| Compound | Symmetry | Method | Remark | Result | expt. |
|---|---|---|---|---|---|
| NdVO4 | I41/amd | SCAN | - | lattice parameter a 7.337 Å; unit-cell edge length c 6.424 Å | a = 7.329, c = 6.436 Å (zircon) |
| rock-salt potassium chloride | Fm-3m | LAK | - | lattice parameter a 6.223 Å | a = 6.29 Å (298 K) |
| L21 Ni2TiGa | - | AM05 | - | lattice parameter a 5.808 Å | a = 5.88 Å (diffraction) |
| marcasite-type ruthenium diphosphide | Pnnm | OFR2 | - | lattice parameter a 5.114 Å; lattice parameter b 5.892 Å; unit-cell edge length c 2.887 Å | a = 5.117, b = 5.891, c = 2.871 Å (diffraction, on the paper's own axes) |
| AlB2-type niobium diboride | P6/mmm | DFT-HSE06 | - | lattice parameter a 3.097 Å; unit-cell edge length c 3.289 Å | a = 3.11, c = 3.27 Å (C32 (AlB2 type)) |
| chromium tetraphosphide | C2/c | RPBE | - | lattice parameter a 5.229 Å; lattice parameter b 10.838 Å; unit-cell edge length c 5.805 Å; unit-cell angle β 110.64 ° | a = 5.191, b = 10.76, c = 5.771 Å (on the paper's own axes) |
| Ce3Al | P63/mmc | BEEF-vdW | - | lattice parameter a 6.828 Å; unit-cell edge length c 5.398 Å | a = 7.043, c = 5.451 Å (diffraction) |
| terbium manganite | Pnma | LAK | - | lattice parameter a 5.879 Å; lattice parameter b 7.468 Å; unit-cell edge length c 5.343 Å | a = 5.3, b = 5.853, c = 7.399 Å (orthorhombic perovskite, single crystal, Pbnm setting, single-crystal X-ray diffraction, on the paper's own axes) |
| B2 HoRh | - | BLYP | - | lattice parameter a 3.461 Å | a = 3.388 Å |
| Cr3Si | Pm-3n | rVV10 | - | lattice parameter a 4.528 Å | a = 4.56 Å |
| BaCoF4 | Cmc21 | DFT (LDA) | - | lattice parameter a 4.142 Å; lattice parameter b 14.037 Å; unit-cell edge length c 5.610 Å | a = 4.21, b = 14.628, c = 5.852 Å (diffraction, on the paper's own axes) |
| hcp rhenium | - | revPBE | - | lattice parameter a 2.782 Å; unit-cell edge length c 4.496 Å | a = 2.76, c = 4.45 Å |
| K3Cr2P3S12 | P21/c | HSEsol | it relaxed far from the starting structure | lattice parameter a 9.797 Å; lattice parameter b 12.374 Å; unit-cell edge length c 19.265 Å; unit-cell angle β 113.80 ° | - |
| YRh2 | Fd-3m | rVV10 | - | lattice parameter a 7.605 Å | a = 7.489 Å (C15 (MgCu2 type)) |
| Cu3Au-type ScPt3 | - | B3LYP | - | lattice parameter a 4.035 Å | a = 3.954 Å (diffraction) |
| Heusler Ru2TiSn | - | AM05 | - | lattice parameter a 6.212 Å | - |